First-principles data

1. post-perovskite iron(III) oxide: r²SCAN+U theoretical least direct gap 1.89 eV [measured: Fe2O3 (corundum, R-3c): smallest direct gap = 2.58 eV (photoelectrochemical spectral response)]
2. Ti5Si4 (201) surface in P41212, No. 92: r2SCAN work function 4.18 eV
3. Y3MnO7 in C2221, No. 20: r2SCAN volume 12.6 Å³ per atom
4. CuMg2GaSe4 in I-42m, No. 121: phonons at Γ and the response to a field (r²SCAN) static permittivity, as AMSET was given it 8.5, polar phonon's effective energy 35 meV
5. Pt2SnBi3 in Pm, No. 6: r²SCAN+rVV10 formation energy -0.32 eV per atom
6. X2-Dy2SiO5: PBE0 (remark: 4f levels left out) theoretical band gap 7.09 eV
7. Ho3O4I in Cmcm: r2SCAN (remark: 4f moments left out) net magnetic moment 0.00 μB per atom
8. cesium lithium chromate (011) surface in P21/c, No. 14, spin-unpolarized: r2SCAN surface energy 0.28 J/m²
9. Zr3InC2 MAX phase: Meep, on r²SCAN contrast of the mask's dense lines 96.0 %, mask's difference in best focus between two pitches 6.0 nm
10. SrBi4Ti4O15 in I4/mmm: r²SCAN with independent particles and HSE06's gap, at 589 nm birefringence at 589 nm, if that lies below the direct gap 0.059, refractive index at 589 nm, if that lies below the direct gap 2.54
11. rock-salt ScS in Fm-3m: r2SCAN formation energy -2.11 eV per atom [measured: formation enthalpy = -413 kJ/mol (powder, 298 K, mass-loss Knudsen effusion)]
12. Al2Ge2O7 in C2/c, No. 15, temperature: 300, mass of: Al, mass: 65.4: Boltzmann equation in r²SCAN, with Al's mass set to 65.4 mean lattice thermal conductivity at 300 K by the Boltzmann equation in r2SCAN, with one element's mass changed 11.78 W/(m K), lattice thermal conductivity in its best direction at 300 K by the Boltzmann equation in r2SCAN, with one element's mass changed 12.20 W/(m K), lattice thermal conductivity in its worst direction at 300 K by the Boltzmann equation in r2SCAN, with one element's mass changed 11.18 W/(m K), ratio of the best direction's lattice thermal conductivity to the worst's at 300 K by the Boltzmann equation in r2SCAN, with one element's mass changed 1.09, mean lattice thermal conductivity with one isotope of each element at 300 K by the Boltzmann equation in r2SCAN, with one element's mass changed 11.88 W/(m K), mean width of the phonons, as a share of their frequency, at 300 K by the Boltzmann equation in r2SCAN, with one element's mass changed 1.39 %
13. BiScTe3 in R3m, No. 160: HSE06+D3 highest vibration at Γ, without the longitudinal shift, in HSE06 253 cm⁻¹, share of the strongest infrared line in the strength of all, in HSE06 53 %, strength of the strongest infrared line in HSE06 1034 km/mol per formula unit, strength per volume of all the infrared lines in HSE06 13.11 km/mol per Å³, frequency of the strongest infrared line in HSE06 193 cm⁻¹
14. Y3CoO6 in Cmc21: Boltzmann equation in r²SCAN (remark: without scattering by spins) ratio of the lattice thermal conductivity in r2SCAN at 300 K in the best direction to that in the worst 1.67, lattice thermal conductivity in r2SCAN at 300 K in the worst direction 2.91 W/(m K), mean lattice thermal conductivity at 300 K by the Boltzmann equation in r2SCAN 3.72 W/(m K)
15. ordered CdTe0.25Se0.25S0.5 in I-4, No. 82: r²SCAN+rVV10 shear modulus 15 GPa, Young's modulus 41 GPa
16. Lu2Mo4O15 in P21/c, (100) surface: r2SCAN surface energy 0.44 J/m²